* BiSbTe3 in C2/m: PBE+D3(BJ) (remark: doubtful: the gap is so narrow that the bands may be crossed or inverted) computed minimum direct band gap 0.061 eV
* scandium phosphate (ScPO4) in I-4, #82, (100) surface plane, 5.7 Å thick layer: PBE0 computed minimum direct band gap 7.338 eV
* gallium arsenide (GaAs), (110)-oriented film, around 8 Å in thickness: HSE06@PBE computed minimum direct band gap 1.969 eV
* W2Se3S in Cm, #8, two-dimensional (2D) nanosheet, 2-layer-thick film: optB88-vdW computed minimum direct band gap 1.295 eV
* CoSbO4 in Imma, #74: PBE+rVV10L computed minimum direct band gap 1.107 eV
* CdI2-type hafnium disulfide, two-dimensional (2D) nanosheet, 3-layer-thick film: HSE06@PBE computed minimum direct band gap 2.944 eV
* GaInP2 in Pmn2_1, #31: GLLB-SC computed minimum direct band gap 1.792 eV; vs observed: Ga0.5In0.5P (alloy, F-43m): band gap 1.92 eV (298 K, totally disordered alloy, near 1:1 Ga:In)
* (001) rock-salt silver chloride surface in Fm-3m, #225, 13.6 Å thick layer: DFT (LDA) computed minimum direct band gap 2.201 eV; vs observed: bulk AgCl (Fm-3m): smallest direct gap 5.1 eV (roughly, at an unstated temperature, from the absorption edge)